- Al₂NiPt (Cm): r²SCAN intrinsic resistivity at 300 K 11 μΩ cm
- ordered K₀.₅Na₀.₅CN (C2/c): DD-r²SCANH calculated VBM–CBM gap 9.4 eV
- magnesium monosulfide (MgS) (P4₂/mnm): PET-OMat-S (machine-learned potential) average volume per atom 24 Å³/atom; vs observed: MgS (Fm-3m): volume = 17.61 Å³/atom (diffraction)
- KB₂SbO₆ (R-3): PBEsol G_VRH 36.08 GPa, Young's modulus E in the Hill approximation 90.32 GPa, elastic stiffness c11 184.5 GPa, elastic stiffness c12 34.39 GPa, elastic stiffness c13 33.98 GPa